Simulation summary

zinc blende boron phosphide (No. 216)
functional: G0W0 from r²SCAN
least direct gap by G0W0 from r2SCAN: 4.52 eV
excess of the least direct gap over the band gap by G0W0 from r2SCAN: 2.38 eV
measured: BP (F-43m): smallest direct gap = 4.25 eV (film, photo- and electroreflectance)

Na3Al2P3O12 (No. 15), start: r²SCAN
functional: G0W0 from r²SCAN
least direct gap by G0W0 from r2SCAN: 8.94 eV
excess of the least direct gap over the band gap by G0W0 from r2SCAN: 0.00 eV